Calculated properties

Ru₂Y₆N₃ in P4/mmm by r2SCAN+rVV10 => atomic volume 17.8 Å³/atom
Ca(ClO₂)₂ (calcium chlorite) in C2/m by hybrid DFT (HSE06) => calculated Eg^dir 4.28 eV
GaIr₅Sc₂Si₂ in P4/mbm by DFT (r2SCAN) => magnetization M 0.00 μB/atom
PtS in P42/mmc by DFT (r2SCAN) => mass per unit volume 10.10 g/cm³, decomposition energy ΔEd (compound minus competing phases) -124 meV atom⁻¹, cohesion energy 4.86 eV atom⁻¹; vs lab value: density 10.254 g/cm³ (cooperite, X-ray), cohesive energy 4.77 eV per atom (heats of formation)
DyH₂ (dysprosium dihydride) in Fm3̄m by DFT (r2SCAN) => atomic volume 11.6 Å³/atom; vs lab value: volume 11.72 Å³/atom (diffraction)
LaTeBr in P4/nmm by a learned potential, Reuss's bound at 300 K, on a structure that the potential relaxed and DFT didn't => Reuss bulk modulus at 300 K from a machine-learning interatomic potential 57.7 GPa
PtY₂C in P6₃/mmc by DFT (r2SCAN) => mass per unit volume 8.11 g/cm³
HgHfCl4 in C2/c by hybrid DFT (HSE06) => calculated Eg^dir 2.19 eV
RaBaNb2O7 in Cmc21 by r2SCAN, an upper bound => polar well depth 2.2 meV atom⁻¹, polarisation switching energy barrier Eb 2.2 meV atom⁻¹
CsTlN₂O₆ in R3m by DFT (r2SCAN) => mass per unit volume 4.09 g/cm³, decomposition energy ΔEd (compound minus competing phases) 17 meV atom⁻¹, cohesion energy 3.75 eV atom⁻¹
V₅CN₄ in P6̄m2 by DFT (r2SCAN) => enthalpy of formation -1.12 eV atom⁻¹
BiBaNa in P6₃/mmc by r2SCAN with spin-orbit coupling => signed inversion gap at the r2SCAN level (positive if normal, negative if inverted) -0.42 eV
Rb₃SbTe₃ in R3m, temperature: 300 by Boltzmann equation in PET-MAD (on a structure that the potential relaxed and DFT didn't) => average phonon thermal conductivity at 300 K from Boltzmann transport with an ML potential 0.40 W m⁻¹ K⁻¹, lattice thermal conductivity along the most conductive direction at 300 K from the Boltzmann transport equation with a machine-learned potential 0.50 W m⁻¹ K⁻¹, MLIP-BTE phonon thermal conductivity at 300 K, minimised over all directions 0.30 W m⁻¹ K⁻¹, ratio of κL along the most conductive direction to that along the least conductive at 300 K (Boltzmann transport, ML interatomic potential) 1.73, κL,avg (300 K, isotopically pure, BTE, MLIP) 0.40 W m⁻¹ K⁻¹, mean relative phonon linewidth at 300 K (BTE, machine-learning potential) 4.6 %
Au₃Cs₃As₂ in R3̄m by r2SCAN+rVV10 => enthalpy of formation -0.59 eV atom⁻¹
GaCsO₂ in C2/c by r2SCAN, of the electrons alone, at long wavelengths => refractive index n 1.660, Δn 0.115
Cd(SCN)₂ (cadmium dithiocyanate) in C2/m by HSE06, on the structure from r2SCAN => ε∞ (HSE06) 3.23
HfPd2 in I4/mmm by linear response in r2SCAN => electron-phonon mass enhancement parameter λ at the r2SCAN level 0.29
Pd5SnP in P4/mmm by phonons alone in PBEsol, at 300 K => electron λ_mfp(300 K) 9.3 nm
BaTaNF4 in P4 by DFT (r2SCAN) => atomic volume 16.2 Å³/atom
FeTi in Pm3̄m by DFT-PBEsol => resistivity of a square wire of width 8 nm at 300 K 33.9 μΩ cm
TlAgBe2Te4 in I-4 by DFT (r2SCAN) => magnetization M 0.00 μB/atom
MgSiH₆ in R3̄ by DFT-PBEsol => mass per unit volume 1.48 g/cm³
NbO₂F (niobium dioxide fluoride) in Pma2 by r2SCAN+rVV10 => enthalpy of formation -3.08 eV atom⁻¹
VBiPbO₅ in C2/m by hybrid DFT (HSE06) => calculated Eg^dir 3.92 eV